DFT results

We ran DFT-PBEsol on Rb$_{2}$Mg$_{8}$YLuSb$_{8}$ (C2/m, #12) and found that its theoretical bandgap energy is 0.23 eV.
We ran optB88-vdW on LuFe$_{2}$O$_{4}$ (R-3m, #166) (treated as non-magnetic) and found that its theoretical bandgap energy is 0.00 eV. Measurements on LuFe2O4 (R-3m) find an optical gap of 0.5 eV (roughly, the onset of charge transfer from Fe²⁺ to Fe³⁺, at an unstated temperature, from optical transmittance, on a single crystal).
We ran HSE06@PBE on an atomically thin sheet of BAs and found that its theoretical bandgap energy is 1.18 eV.
When HgCdSTe (P3m1, #156) (uniaxial ε_[11-20] = +1.5%, ε$_{⊥}$ = 0) is calculated with HSE03 (remark: doubtful: the gap is so narrow that the bands may be crossed or inverted), the theoretical bandgap energy is 0.13 eV.
When cubic AlBiO$_{3}$ is calculated with vdW-DF, the theoretical bandgap energy is 1.46 eV.
We ran TASK on Na$_{3}$PS$_{4}$ (P-42$_{1}$c, #114) (external pressure of 6 GPa) and found that its theoretical bandgap energy is 2.98 eV. As measured, Na3PS4 (P-421c) at ambient pressure has a band gap of 4.05 eV (powder, UV-vis diffuse reflectance).
We ran DFT-PBE on Ti$_{2}$Nb$_{3}$VN$_{6}$ (Cm, #8) and found that its theoretical bandgap energy is 0.00 eV.
When vacancy-ordered double perovskite Cs2GeCl6 (Fm-3m) is calculated with DFT-PBE, the theoretical bandgap energy is 2.21 eV.